First-principles data

When GeO2 (P42/mnm) is measured, the volume is 9.22 Å³/atom (diffraction). DFT-PBE gives germanium oxide (GeO2) (space group P6_322, no. 182) a cell volume per atom of 18.2 A^3/atom.
SevenNet-0 (machine-learned potential) predicts that RuNi3CuAl5 (space group P4mm) has a cell volume per atom of 12.7 A^3/atom.
DFT-PBEsol predicts that Ta2MoSi6 (tantalum molybdenum silicide) (space group I4/mmm, no. 139) has a cell volume per atom of 14.0 A^3/atom.
DFT-r2SCAN gives Ag5CdAl2 (space group Pmm2) a cell volume per atom of 17.1 A^3/atom.
DFT-PBE gives Cd4Mg2S5Te (space group P3m1, no. 156) a cell volume per atom of 26.7 A^3/atom.
DFT-PBEsol predicts that ordered Sn0.5Ge0.5 (space group P3m1, no. 156) ((0001) biaxial strain, ε = -1.2%) has a cell volume per atom of 28.1 A^3/atom.
DFT-PBEsol predicts that WMoSiN (space group Pmm2) has a cell volume per atom of 12.6 A^3/atom.
Experiment gives SrTiO3 (Pm-3m) a volume of 11.85 Å³/atom (diffraction). rigid-ion Morse (force field) gives strontium titanium oxide (SrTiO3) (space group R3m, no. 160) (remark: doubtful) a cell volume per atom of 12.1 A^3/atom.
As measured, unstrained YTaO4 (P2/c) has a volume of 12.25 Å³/atom (diffraction). PET-OMat-S (machine-learned potential) gives M'-yttrium orthotantalate ((001) biaxial strain, ε = -2.4%) a cell volume per atom of 12.2 A^3/atom.
Measurements on unstrained RuTe2 (Pa-3) find a volume of 21.75 Å³/atom (diffraction). DFT-PBE predicts that ruthenium ditelluride (RuTe2) (space group Pa-3, no. 205) ((001) biaxial strain, ε = +1%) has a cell volume per atom of 22.9 A^3/atom.
In experiments on unstrained AlN (P63mc), the volume is 10.43 Å³/atom (diffraction). DFT-PBEsol gives cubic aluminium nitride (space group F-43m, no. 216) ((001) biaxial strain, ε = -0.8%) a cell volume per atom of 10.4 A^3/atom.
As measured, SbO2 (Pna21) has a volume of 12.90 Å³/atom (diffraction). MACE-MPA-0 (machine-learned potential) predicts that antimony(III,V) oxide (SbO2) (space group P4_2/mnm, no. 136) has a cell volume per atom of 13.9 A^3/atom.
Measurements on HfO2 (P21/c) at ambient pressure find a volume of 11.53 Å³/atom (diffraction). DFT-PBE gives tetragonal hafnium dioxide (15 GPa) a cell volume per atom of 10.5 A^3/atom.
When unstrained TiO2 (I41/amd) is measured, the volume is 11.17 Å³/atom (diffraction). rev-vdW-DF2 predicts that anatase titanium(IV) oxide (space group I4_1/amd, no. 141) (-1.2% [001] uniaxial strain) has a cell volume per atom of 11.5 A^3/atom.
DFT-PBE predicts that ordered Mg0.25Zn0.75O (space group R3m, no. 160) has a cell volume per atom of 12.5 A^3/atom.
DFT-PBEsol predicts that Mn4Fe4CO (space group Pmmm, no. 47) has a cell volume per atom of 10.7 A^3/atom.
Experimentally, unstrained LaAg2In (Fm-3m) has a volume of 22.90 Å³/atom (diffraction). DFT-PBE gives LaAg2In (space group Fm-3m) (+2.25% biaxial strain in the (110) plane) a cell volume per atom of 24.3 A^3/atom.
MACE-MPA-0 (machine-learned potential) gives Ti5RuAlC3 (titanium ruthenium aluminum carbide) (space group R3m, no. 160) a cell volume per atom of 12.7 A^3/atom.
DFT-PBEsol gives Zr2V2GeSi (space group P4mm, no. 99) a cell volume per atom of 16.2 A^3/atom.
DFT-PBEsol gives the Pd-Cu-Sn compound PdCu5Sn6 (space group P-3m1, no. 164) a cell volume per atom of 18.5 A^3/atom.
DFT-PBE gives WGeSi (space group I4mm, no. 107) ((001) biaxial strain, ε = +3%) a cell volume per atom of 15.2 A^3/atom.
rigid-ion Morse (force field) gives SrAl2ZrO6 (strontium aluminum zirconium oxide) (space group R32, no. 155) a cell volume per atom of 10.4 A^3/atom.
DFT-PBEsol predicts that Cs2PbSnI6 (cesium lead tin iodide) (space group P4/m, no. 83) has a cell volume per atom of 46.3 A^3/atom.
DFT (LDA) gives ordered In0.5Ga0.5S (space group P-6m2, no. 187) a cell volume per atom of 22.7 A^3/atom.